Co4Ni2Al9 (R3) / MEAM (force field) / compression modulus 121 GPa
RbNaMg2Bi2 (P4mm) / GAM / compression modulus 14 GPa
Au6InSb (P-6m2) / MACE-MPA-0 (machine-learned potential) / compression modulus 100 GPa
InGa2As2Sb (P1) / PBEsol (remark: doubtful: it relaxed to a cell whose proportions differ from the given one's by over 8%) / compression modulus 57 GPa
RuNi2Cu2Al5 (Amm2) / SevenNet-l3i5 (machine-learned potential) / compression modulus 155 GPa
rock-salt BaO / HSE06 / compression modulus 75 GPa; vs expt.: bulk modulus 72 GPa (powder)
ordered Cr2In0.5Al0.5C (P-6m2) / PBEsol / compression modulus 190 GPa
YbNi2As2 (Fmmm) / PBEsol (remark: doubtful: it relaxed to a cell whose proportions differ from the given one's by over 8%) / compression modulus 114 GPa
Hg3S2Te (Cc) / PBEsol / compression modulus 53 GPa
NbW3C4 (Fmm2) / PET-OMat-S (machine-learned potential) / compression modulus 348 GPa
NiAsO4 (I41md) / MACE-MPA-0 (machine-learned potential) (remark: doubtful: the cell is unstable against strain in DFT) / compression modulus 168 GPa
Zn2ZrSn3O10 (Cm) / PBEsol / compression modulus 150 GPa